Calculated properties

Task: estimate the LDA result for monoclinic ZrV₂SeS₅ (#8).
Answer: calculated bandgap 0.00 eV

Q: What does HSE12s give for hexagonal InGaS₃ (#169) (under uniaxial strain of -4.5% in the [0001] direction, other dimensions fixed)?
A: The calculated bandgap is 3.38 eV.
Experiment gives unstrained InGaS3 (P61) a band gap of 2.73 eV (imaging spectroscopic ellipsometry).

Task: estimate the sX-LDA result for CF5NS2 (P-1) (at 1.5 GPa).
Answer: calculated bandgap 4.31 eV

Q: What does LDA give for trigonal PdAu₃Ga₆ (#156) (at 8 GPa)?
A: The calculated bandgap is 0.00 eV.

Q: What does HSE06 give for monoclinic Cu₂CdSiSe₂Te₂ (#5)?
A: The calculated bandgap is 1.37 eV.

Task: estimate the LDA result for trigonal Er₂CCl₂ (#164).
Answer: calculated bandgap 0.00 eV

Task: estimate the r2SCAN result for BiSeO (I4/mmm).
Answer: calculated bandgap 0.64 eV

Task: estimate the LDA result for triclinic C₁₈H₁₂As₄ (#2) (remark: doubtful: the cells may differ in a second way, such as a distortion that only some of them made, so their differences needn't come from the stated change).
Answer: calculated bandgap 1.10 eV

Task: estimate the OFR2 result for rhombohedral As₄Te₃ (#166) (biaxially strained by -0.8% in the (0001) plane).
Answer: calculated bandgap 0.00 eV

Task: estimate the rSCAN result for trigonal CuAl₅ (#164).
Answer: calculated bandgap 0.00 eV

Q: What does QSGW give for rhombohedral AgNCO (#160)?
A: The calculated bandgap is 5.05 eV.

Task: estimate the rev-vdW-DF2 result for orthorhombic CrSCl (#59) (biaxially strained by -1% in the (001) plane).
Answer: calculated bandgap 0.32 eV

Q: What does PBE0 give for hexagonal CsBrCl₂ (#194)?
A: The calculated bandgap is 4.69 eV.

Task: estimate the r2SCAN+rVV10 result for tetragonal NiPdAuZn₃ (#139).
Answer: calculated bandgap 0.00 eV

Task: estimate the HSE06 result for monoclinic In₂Al₄N₃Sb₃ (#8) (lattice parameters set to In₂Al₄N₃As₃ values).
Answer: calculated bandgap 0.00 eV

Q: What does PBEsol+DMFT give for rhombohedral VSTe (#166)?
A: The calculated bandgap is 0.00 eV.

Task: estimate the HISS result for tetragonal Sr₂BiI (#123) (P2/m-type order, 67% pairs of dissimilar atoms).
Answer: calculated bandgap 0.32 eV

Q: What does GW (G0W0 from HSE06) give for trigonal LaHBrI (#164)?
A: The calculated bandgap is 5.37 eV.

Q: What does LDA+U give for monoclinic MnGeCl₄ (#12)?
A: The calculated bandgap is 2.88 eV.

Q: What does PBEsol+DMFT give for cubic LiVRhTl (#216)?
A: The calculated bandgap is 0.26 eV.

Task: estimate the evGW0@r2SCAN result for Mg2ScVO6 (R3).
Answer: calculated bandgap 4.80 eV

Q: What does r2SCAN give for Ag3Zn6Ga2BO12 (I222) (+2.25% biaxial strain in the (010) plane)?
A: The calculated bandgap is 0.50 eV.

Q: What does r2SCAN give for cubic HgSe₂ (#225)?
A: The calculated bandgap is 0.00 eV.

Task: estimate the HSE06 result for hexagonal Mg₂NiAl (#194) (-1.5% strain applied along the [1-100] axis).
Answer: calculated bandgap 0.00 eV

Task: estimate the HSE06+D3 result for CO₂-III (#64).
Answer: calculated bandgap 8.34 eV

Task: estimate the LDA result for hexagonal AsSeBr (#186).
Answer: calculated bandgap 1.00 eV

Task: estimate the vdW-DF-cx result for monoclinic LuIn₂BiTe₄ (#10).
Answer: calculated bandgap 0.00 eV

Task: estimate the evGW0@r2SCAN result for monoclinic ScGaAl₂N₄ (#6) (Pm-type order, 62% pairs of dissimilar atoms).
Answer: calculated bandgap 4.60 eV

Task: estimate the r2SCANh result for monoclinic CdGeI₄ (#12).
Answer: calculated bandgap 2.74 eV

Q: What does GW (G0W0 from HSE06) give for monoclinic Mo₃S₄Se₂ (#8) (at 2 GPa)?
A: The calculated bandgap is 1.25 eV.

Task: estimate the HSE06 result for InYGa (P-62m).
Answer: calculated bandgap 0.00 eV

Q: What does HSE06 give for tetragonal In₃AlAs₂Sb₂ (#115)?
A: The calculated bandgap is 0.56 eV.